First-principles data

At the r2SCAN+U level, O4PuU (R-3m) shows a magnetic moment on the uranium atom of 1.04 μB and a magnetic moment on the plutonium atom of 4.37 μB.

When La2NiMnO6 (double perovskite) is measured, the ordered moment is 1.9 μB (ceramic, for Ni, neutron diffraction) and the ordered moment is 3 μB (ceramic, for Mn, neutron diffraction). At the r2SCAN+U level, La2NiMnO6 (lanthanum nickel manganese oxide) (C2/m) shows a magnetic moment on the nickel atom of 1.64 μB and a magnetic moment on the manganese atom of 2.73 μB.

Experiment gives YMn6Sn6 (P6/mmm) an ordered moment of 1.95 μB (single crystal, for Mn, 1.5 K, single-crystal neutron diffraction). According to r²SCAN, YMn6Sn6 (Y166) (P6/mmm) has a magnetic moment on the yttrium atom of -0.23 μB and a magnetic moment on the manganese atom of 3.73 μB.

At the r2SCAN+U level, CeLiO2 (P21/c) shows a magnetic moment on the cerium atom of 0.93 μB.

At the r2SCAN+U+rVV10 level, MnNpBr5 (C2/c) shows a magnetic moment on the manganese atom of 4.44 μB and a magnetic moment on the neptunium atom of 3.78 μB.

At the r2SCAN+U level, Br6K3U (P21/c) shows a magnetic moment on the uranium atom of 2.78 μB.

According to r²SCAN, MgSr3Zn3 (Cmcm) has a magnetic moment on the magnesium atom of 0.03 μB.

At the r2SCAN+U level, BaF7MgNi (P21/c) shows a magnetic moment on the nickel atom of 0.91 μB.

According to r²SCAN, La6AuN (R-3) has a magnetic moment on the lanthanum atom of 0.08 μB.

According to r²SCAN, Mo5CoRh6 (Immm) has a magnetic moment on the cobalt atom of 1.89 μB.

At the r2SCAN+U level, Br6InK2Pu (P21/c) shows a magnetic moment on the plutonium atom of 4.81 μB.

According to r²SCAN, CoMnNiZn (F-43m) has a magnetic moment on the manganese atom of 3.30 μB, a magnetic moment on the cobalt atom of 1.34 μB, a magnetic moment on the nickel atom of 0.49 μB and a magnetic moment on the zinc atom of -0.07 μB.

According to r2SCAN+U, NiV2(NH3)2O6 (Pnma) has a magnetic moment on the nickel atom of 1.69 μB and a magnetic moment on the vanadium atom of 0.04 μB.

According to r²SCAN, AuNi2Pt (P4/mmm) has a magnetic moment on the nickel atom of 0.85 μB and a magnetic moment on the platinum atom of 0.40 μB.

According to r2SCAN+U, CrNaO5P (C2/c) has a magnetic moment on the chromium atom of 1.77 μB.

At the r²SCAN level, NbO6Sr2Zn (P21/c) shows a magnetic moment on the zinc atom of 0.15 μB.

At the r²SCAN level, Fe4GeNi2Si (P-4m2) shows a magnetic moment on the nickel atom of 0.56 μB.

At the r2SCAN+U level, Tl3NpI8 (C222) shows a magnetic moment on the neptunium atom of 3.20 μB.

According to r²SCAN, Na3Pu3S8Ta (R-3m) has a magnetic moment on the plutonium atom of 4.79 μB and a magnetic moment on the tantalum atom of 0.40 μB.

According to r²SCAN, Ni5Pt (C2/m) has a magnetic moment on the platinum atom of 0.32 μB.

At the r²SCAN level, ordered Zr0.5Ti0.5Mn2 (R3m) shows a magnetic moment on the zirconium atom of -0.50 μB and a magnetic moment on the titanium atom of -1.16 μB.

At the r²SCAN level, NiRh7 (Fm-3m) shows a magnetic moment on the nickel atom of 1.15 μB.

According to r²SCAN, Cl15NiZr6 (Im-3m) has a magnetic moment on the nickel atom of 0.31 μB and a magnetic moment on the zirconium atom of 0.06 μB.

According to r2SCAN+U, Ba7F34Fe6Mn (C2/m) has a magnetic moment on the manganese atom of -4.15 μB.